According to r2SCAN, trigonal BiSbTe4 [P3m1] has a volume per atom of 35.1 A^3/atom.
According to r2SCAN, tetragonal HfTiN2 [I41/amd] has a volume per atom of 10.7 A^3/atom.
According to HSE06, rhombohedral barium thorate [R3c] has a volume per atom of 18.3 A^3/atom. Experiment gives BaThO3 (Pm-3m) a volume of 17.98 Å³/atom (diffraction).
At the r2SCAN+rVV10 level, triclinic W3Si4O8S6 [P-1] shows a volume per atom of 15.8 A^3/atom.
At the r2SCAN level, triclinic AgGaGe2AsP3 [P1] shows a volume per atom of 21.3 A^3/atom.
According to r2SCAN+U, monoclinic LaGdCuTiO6 [P21] has a volume per atom of 12.1 A^3/atom.
According to r2SCAN, WO3 [I-43m] has a volume per atom of 13.9 A^3/atom. In experiments on WO3 (P21/c), the volume is 13.24 Å³/atom (diffraction).
According to r2SCAN+U, tetragonal AgPdCrO4 [P4122] has a volume per atom of 11.9 A^3/atom.
At the r2SCAN level, hexagonal Hf7Ni3 [P63mc] shows a volume per atom of 18.9 A^3/atom.
According to r2SCAN, rhombohedral Sc3Ti5N8 [R-3m] has a volume per atom of 10.1 A^3/atom.
At the r2SCAN+rVV10 level, FeSeS [Pmn21] shows a volume per atom of 14.8 A^3/atom.
According to r2SCAN+rVV10, CuAsTe2 [Pnma] has a volume per atom of 26.6 A^3/atom.
According to vdW-DF-cx, monoclinic Ir3Te8 [P2/m] has a volume per atom of 25.3 A^3/atom.
At the r2SCAN level, hexagonal Ba3Nb6Si4O26 [P-62m] shows a volume per atom of 14.0 A^3/atom. When it is measured, the volume is 14.19 Å³/atom (diffraction).
At the r2SCAN level, tetragonal LiAlSb4O8 [P-4b2] shows a volume per atom of 14.5 A^3/atom.
According to r2SCAN, trigonal Pd2AuBe3 [P-3m1] has a volume per atom of 11.7 A^3/atom.